DFT results

Crystal	Space group	Case	Functional	Remark	Bulk elastic modulus [GPa]	lab value
Cu7Mo6	R-3m	-	EAM (force field)	-	160	-
iron	Fm-3m	-	DFT-PBEsol	doubtful	321	Fe (Im-3m): bulk modulus = 170 GPa (293 K)
magnesium oxide	Fm-3m	-	DFT-PBE	-	152	bulk modulus = 164 GPa
NiCdO2	P3m1	-	MACE-MPA-0 (machine-learned potential)	doubtful: it relaxed to a cell whose proportions differ from the given one's by over 8%	96	-
InGaAsP	R3m	-	DFT-PBEsol	-	65	-
CsTlTiCl6	P3m1	-	DFT-PBE	-	7	-
ruthenium aluminide	P213	in the RuSi lattice	PET-MAD-S 1.6 (machine-learned potential)	-	222	unstrained RuAl (Pm-3m): bulk modulus = 208 GPa
TiTaNb5N7	I4mm	-	PET-OMat-S (machine-learned potential)	-	293	-